Computed values

Q: What does the RPA on formation and cohesion (on r2SCAN's orbitals) give for rhombohedral SiB2CS2 (R-3m, rhombohedral)?
A: The RPA atomization energy per atom is 5.15 eV/atom and the random-phase-approximation (RPA) formation energy is -0.44 eV/atom.

Task: estimate the DFT-r2SCAN result for cubic K3DyF6 (Fm-3m, cubic) (remark: 4f levels left out).
Answer: calculated energy band gap 6.69 eV

Q: What does DFT-r2SCAN give for orthorhombic BaSrCa2Si2 (Pmn21, orthorhombic)?
A: The bulk modulus K is 35 GPa.

Q: What does r2SCAN+rVV10 give for monoclinic strontium triarsenide (C2/m, monoclinic)?
A: The density ρ is 5.19 g cm⁻³, the energy relative to competing phases is -49 meV per atom, the cohesion energy is 3.53 eV/atom and the DOS at the Fermi level is 0.06 per eV per atom.

Task: estimate the DFT-r2SCAN result for cubic Hf2IrCu(211) (Fm-3m, cubic).
Answer: work function Φ 3.73 eV

Task: estimate the DFT-r2SCAN result for orthorhombic FeNi2Ge3 (Pnma, orthorhombic).
Answer: ferromagnetic stabilization energy relative to the lowest competing magnetic order -65 meV per magnetic atom

Task: estimate the r2SCAN+U result for CrV3O8 (P1).
Answer: net magnetization 0.42 μ_B/atom

Q: What does AFQMC on cohesion (with the RPA's size correction) give for triclinic BaHg2(AsO4)2 (P-1, triclinic)?
A: The auxiliary-field QMC cohesive energy E_coh is 3.89 eV/atom and the ratio of the correlation contribution to the total cohesive energy is 53 %.

Task: estimate the DFT-r2SCAN result for rhombohedral Ba2AgC (R-3m, rhombohedral).
Answer: cell volume per atom 39.3 Å3/atom

Q: What does r2SCAN+rVV10 give for orthorhombic Mn5PtAs2 (Pmm2, orthorhombic) (remark: the magnetic order is undecided)?
A: The net magnetization is 0.41 μ_B/atom.

Q: What does DFT-r2SCAN give for orthorhombic CsCuHfS3 (Pnma, orthorhombic)?
A: The density ρ is 5.27 g cm⁻³, the energy relative to competing phases is 9 meV per atom and the cohesion energy is 4.78 eV/atom.

Task: estimate the r2SCAN+U result for Cr3WO6 (R-3).
Answer: cell volume per atom 11.1 Å3/atom

Q: What does DFT-HSE06 give for orthorhombic distrontium cuprate (Immm, orthorhombic)?
A: The calculated direct gap Eg^dir is 3.46 eV.
In the lab, it shows an optical gap of 1.5 eV (roughly, the absorption edge, at an unstated temperature).

Task: estimate the DFT-r2SCAN result for tetragonal Y2Si5 (P4/mmm, tetragonal).
Answer: formation energy from the elements -0.23 eV/atom

Q: What does DFT-r2SCAN give for orthorhombic Sr2IrO3 (Immm, orthorhombic)?
A: The cell volume per atom is 15.1 Å3/atom.

Q: What does r2SCAN+U give for monoclinic MnScTiO5 (P21/m, monoclinic)?
A: The cell volume per atom is 12.1 Å3/atom.